{"compound": "CdCN2", "space_group": "R-3m, No. 166", "system": "[1-100] axis strained uniaxially by -0.75%", "measured": "unstrained CdCN2 (R-3m): volume 13.10 Å³/atom (diffraction)", "method": "PBEsol", "volume [Å³ per atom]": 13}
{"compound": "CaPt4Ag", "space_group": "F-43m", "method": "PBEsol", "volume [Å³ per atom]": 17}
{"compound": "WMoSr2O6", "space_group": "P-1, No. 2", "method": "r2SCAN", "volume [Å³ per atom]": 13}
{"compound": "ZrGe", "space_group": "Cmcm, No. 63", "system": "biaxially strained by -1.5% in the (001) plane", "method": "LDA", "volume [Å³ per atom]": 18}